HSE06 run on monoclinic NaC2O2 (C2/m, #12) finished: theoretical band gap = 3.43 eV
RS-DDH run on beta-TeO3, [0001] axis strained uniaxially by +1.5% finished: theoretical band gap = 3.11 eV; vs expt.: unstrained TeO3 (VF3-type rhombohedral (phase I, beta-TeO3), R-3c): band gap 3.25 eV (powder)